Calculated properties

## ordered Hf₂.₅Ti₀.₅Rh₄In (space group #10), -2.4% (100) biaxial strain
r2SCAN results
lattice parameter along the a axis: 8.079 angstrom
b: 4.401 angstrom
unit-cell parameter c: 7.860 angstrom
mass per unit volume: 12.47 g/cm^3
mean distance to the closest neighbouring atom: 2.646 angstrom
d_min(In–first shell): 2.748 angstrom

## PbTi₂SnO₆ (space group #38), uniaxially strained by -0.5% along [100]
HSE06 results
lattice parameter along the a axis: 3.779 angstrom
b: 7.581 angstrom
unit-cell parameter c: 9.492 angstrom
mass per unit volume: 6.321 g/cm^3
mean distance to the closest neighbouring atom: 1.957 angstrom
d_min(Pb–first shell): 2.539 angstrom

## C₆H₈N₂O₂ (space group #14), at 1 GPa
HSE06+D3 results
lattice parameter along the a axis: 3.899 angstrom
b: 8.761 angstrom
unit-cell parameter c: 8.728 angstrom
mass per unit volume: 1.595 g/cm^3
mean distance to the closest neighbouring atom: 1.161 angstrom
d_min(C–first shell): 1.082 angstrom
expt.: C6H8N2O2 (P21/c): a = 3.997, b = 8.918, c = 8.925 Å (single crystal, 173 K, single-crystal X-ray diffraction, on the paper's own axes)

## AuCu2Li (space group I-4m2), +1.6% biaxial strain in the (110) plane
r2SCAN results
lattice parameter along the a axis: 3.761 angstrom
unit-cell parameter c: 7.591 angstrom
mass per unit volume: 10.24 g/cm^3
mean distance to the closest neighbouring atom: 2.623 angstrom
d_min(Au–first shell): 2.623 angstrom
maximum distance from Au to its first-shell neighbors: 2.695 angstrom